DFT results

A nanosheet of tantalum disulphide (-0.8% biaxial strain in its plane) was studied in GGA-PBEsol (remark: without LO-TO splitting), where its top optical phonon equals 395 cm⁻¹.
Lu4InNbO10 (Cc) was studied in SevenNet-0+D3(BJ) (machine-learned potential) (remark: without LO-TO splitting), where its top optical phonon equals 860 cm⁻¹.
Zn2SeTe (P3m1) (-1.5% biaxial strain in the (11-20) plane, other dimensions held) was studied in PET-MAD-S 1.6 (machine-learned potential) (remark: without LO-TO splitting), where its top optical phonon equals 219 cm⁻¹.
3R-silver indium oxide was studied in GGA-PBE (remark: without LO-TO splitting), where its top optical phonon equals 570 cm⁻¹. Experimentally, AgInO2 (R-3m) has a highest zone-centre phonon of 614 cm⁻¹ (3-layer polytype, powder, Raman).